{"compound": "AlB3N4", "space_group": "P-4m2", "system": "+1.5% biaxial strain in the (110) plane", "method": "SCAN", "calculated E_g [eV]": 3.65}
{"compound": "Ga2Al3Sb2As3", "space_group": "Cm", "method": "r²SCAN", "calculated E_g [eV]": 1.18}
{"compound": "Ag2Cu3InSn2", "space_group": "Pm", "system": "+1% biaxial strain in the (100) plane", "method": "PBE", "calculated E_g [eV]": 0.00}
{"compound": "zinc blende copper monochloride", "space_group": "F-43m", "method": "LDA", "calculated E_g [eV]": 0.63, "measured": "band gap 3.4 eV"}